Simulation summary

## CsRb2NbSe3Te (Cm)
r2SCAN+D3(BJ) results
V/N: 38.6 A^3/atom

## HgGeS (P3m1), (0001) in-plane biaxial strain of -1.2%
r2SCAN+rVV10 results
V/N: 24.7 A^3/atom

## Ti4PtAg (P4/mmm)
vdW-DF3-opt1 results
V/N: 16.3 A^3/atom

## In8N5P3 (P3m1)
DFT (PBEsol) results
V/N: 18.7 A^3/atom

## LiGaSe2 (P3m1)
rev-vdW-DF2 results
V/N: 23.7 A^3/atom
experiment: LiGaSe2 (Pna21): volume = 22.98 Å³/atom (diffraction)

## Mg5S4Te (I-4m2)
DFT-LDA results
V/N: 23.7 A^3/atom

## K2CaSn2S4 (C2/m), (100) in-plane biaxial strain of +1.2%
r2SCAN meta-GGA results
V/N: 31.2 A^3/atom

## SrIrNiB2 (I-4m2)
HSE06 hybrid DFT results
V/N: 14.8 A^3/atom

## TiNbMoGa (Cmm2)
r2SCAN+SOC results
V/N: 16.1 A^3/atom

## Y6NiPdAg4 (C2/m)
DFT (PBEsol) results
V/N: 21.9 A^3/atom

## NaLaTi2O6 (R3)
r2SCAN meta-GGA results
V/N: 11.6 A^3/atom

## Sr4SnS5 (R-3m)
DFT (PBEsol) results
V/N: 26.2 A^3/atom

## Mg3MoN4 (Pmn21)
DFT (PBEsol) results
V/N: 12.8 A^3/atom

## SiSn (P-6m2), external pressure of 0.5 GPa
rMS-RPBEl results
V/N: 27.3 A^3/atom

## stannite Cu2ZnSnSe4
GAM results
V/N: 25.5 A^3/atom
experiment: volume = 22.93 Å³/atom (diffraction)

## Ti2PtSi2 (C2/m)
vdW-DF-cx results
V/N: 15.0 A^3/atom

## Rb2CaThO4 (P2/m), (010) in-plane biaxial strain of +3.6%
r2SCAN+D4+SOC results
V/N: 19.3 A^3/atom

## ScTa2Ru3 (P4/mmm)
HSE06 hybrid DFT results
V/N: 15.8 A^3/atom

## TiRuPtCu (Pmmm)
MACE-MPA-0 (machine-learned potential) results
V/N: 14.0 A^3/atom

## TiIrPtAu (Pmmm)
HSE06 hybrid DFT results
V/N: 15.1 A^3/atom

## NaBaLaBr6 (P3)
DFT (PBEsol) results
V/N: 29.5 A^3/atom

## ZrVGa (P4/nmm)
PET-OMAD-S (machine-learned potential) results
V/N: 16.8 A^3/atom

## InGa2BSb3P (Cm)
HSE06 hybrid DFT results
V/N: 25.2 A^3/atom

## In4AlN5 (R3m), uniaxial [1-100] strain of -1.5%
r2SCAN meta-GGA results
V/N: 14.5 A^3/atom